DFT results

ordered Mg₀.₅Zn₀.₅O (#115) / HSE06@PBE / calculated band gap: 3.60 eV [measured: Mg0.5Zn0.5O (alloy): band gap = 4.5 eV (film, metastable solid solution)]
cubic SrTiO₃ / AM05 / volume: 11.9 Å³ per atom [measured: volume = 11.91 Å³/atom (diffraction)]
emplectite (CuBiS₂), +1.2% biaxial strain in the (001) plane / RPBE / mean electron mass: 0.40 electron masses
Ni₂Cu₃ (#12), +2% biaxial strain in the (001) plane / DFT-PBE / volume: 11.7 Å³ per atom
ordered In₀.₅Ga₀.₂₅Al₀.₂₅P (#160) / DFT-PBEsol / density: 4.103 g/cm³ / mean distance to the nearest neighbour: 2.418 Å / lattice constant a: 4.007 Å / lattice constant c: 39.32 Å / mean distance from the P site to its 4 nearest neighbours: 2.456 Å
ordered In₀.₅Ga₀.₅As₀.₅Sb₀.₅ (#25) / PET-OMat-S (machine-learned potential) / energy of formation: -0.17 eV per atom
MgZn₅O₆ (#8), -1% uniaxial strain along [100] / MACE-MPA-0 (machine-learned potential) / volume: 12.3 Å³ per atom
CuGaZn (Pmmm), on the lattice of CuGaAl / DFT (LDA) / density of states within about 0.2 eV of the Fermi level: 0.337 states/eV per atom / mean Fermi velocity: 10.21 10⁵ m/s
Cd₃TeS₂ (#36) / Stillinger-Weber (force field) / volume: 27.6 Å³ per atom
Ni₃Al₄ (#12), +2% uniaxial strain along [010] / PBE+rVV10L / calculated band gap: 0.00 eV
cubic perovskite CsCaF₃ / DFT-r2SCAN / lattice constant a: 4.526 Å / density: 4.120 g/cm³ / mean distance to the nearest neighbour: 2.450 Å [measured: a = 4.522 Å (perovskite)]
ordered Mg₀.₅Zn₀.₅Al₂O₄ (#216) / rigid-ion Morse (force field) / shear modulus (Hill average): 83.64 GPa / Young's modulus (Hill average): 222.6 GPa / elastic constant C11: 280.4 GPa / elastic constant C12: 188.1 GPa / elastic constant C44: 124.4 GPa / Poisson's ratio (Hill average): 0.331
TiO₂ (#137) / DFT-PBEsol / volume: 9.7 Å³ per atom [measured: TiO2 (P42/mnm): volume = 10.39 Å³/atom (300 K, diffraction)]
GaSe, sheet / DFT-PBEsol (remark: doubtful) / hole mass (harmonic mean over directions): 3.213 m_e
β-GeBr₄, at 3 GPa / r2SCAN+D3(BJ) / longest distance from Br to its first shell of neighbours: 2.271 Å / change in volume: -18.01 %
AlSb (#166), at 4 GPa / DFT (LDA) (remark: without LO-TO splitting) / top optical phonon: 207 cm⁻¹ [measured: AlSb (F-43m) at ambient pressure: highest zone-centre phonon = 319 cm⁻¹ (infrared reststrahlen reflectivity)]
ordered Mg₀.₂Cd₀.₄Zn₀.₄Te (#44), +1% biaxial strain in the (001) plane / DFT-PBEsol / mean electron mass: 0.09 electron masses
Mg4SnGeSi2O12 (P1), +1% biaxial strain in the (100) plane / rigid-ion Morse (force field) (remark: doubtful: it relaxed to a cell whose proportions differ from the given one's by over 8%) / volume: 12.6 Å³ per atom
YMn₄Ni₅In₂ (#127) / DFT-PBE / net moment: 1.24 μB per atom
VTi₂MoSi₈ (#123) / DFT (LDA) / energy of formation: -0.51 eV per atom
monoclinic Li₂ZrO₃ (#15) / MACE-MPA-0 (machine-learned potential) / volume: 10.5 Å³ per atom
NbPI (#187), at 1 GPa / DFT (LDA) / density of states within about 0.2 eV of the Fermi level: 0.580 states/eV per atom
B20 NiSi / DFT-r2SCAN / density: 6.476 g/cm³ / mean distance to the nearest neighbour: 2.334 Å / lattice constant a: 4.465 Å / mean distance from the Ni site to its 7 nearest neighbours: 2.392 Å [measured: NiSi (orthorhombic, Pnma): density = 5.97 g/cm³ (calculated from X-ray lattice constants)]
Sr2PbZrO6 (Fm-3m) / DFT-r2SCAN / lowest optical phonon at the zone centre (negative if imaginary): -186.5 cm⁻¹